Computed values

Compound  Symmetry  Case  Theory  Remark  Result  observed
Zn5S3Te2  R3m  -  PET-OMat-S (machine-learned potential)  -  G_Hill 25.55 GPa; Young's modulus (Voigt–Reuss–Hill average) 66.11 GPa; single-crystal elastic constant C11 87.89 GPa; single-crystal elastic constant C12 37.30 GPa; single-crystal elastic constant C13 31.07 GPa; single-crystal elastic constant C33 107.2 GPa  -
EuTiO3  Pm-3m  at 3 GPa  DFT (PBEsol)  -  V/N 11.5 Å³/atom  EuTiO3 (Pm-3m) at ambient pressure: volume 11.91 Å³/atom (diffraction)
Zn4S3Te  Cm  (001) in-plane biaxial strain of -3%, no out-of-plane cell relaxation  DFT (r2SCAN)  doubtful  directional harmonic mean hole mass ⟨1/mh*⟩⁻¹ 0.374 m₀  -
Si2CGe  P3m1  at 8 gigapascals  DFT (LDA)  -  V/N 13.8 Å³/atom  -
Cu2CoTi  P4mm  at 4.5 gigapascals  PET-OMAD-S (machine-learned potential)  -  V/N 11.8 Å³/atom  -
Si2CN4  Aea2  -1.2% biaxial strain in the (001) plane  DFT (PBEsol)  -  ΔE vs. the undeformed cell 4.983 meV/atom; average in-plane stress (σxx + σyy)/2 (tensile > 0) -4.561 GPa  -
rutile (TiO2)  -  -  GFN1-xTB (tight binding)  -  V/N 9.3 Å³/atom  volume 10.40 Å³/atom (diffraction)
AlAuCl4  C2/m  at 1 gigapascals  PBE+D3(BJ)  -  d_max from Al to its first coordination shell 2.356 angstrom; ΔV/V0 -5.585 %  -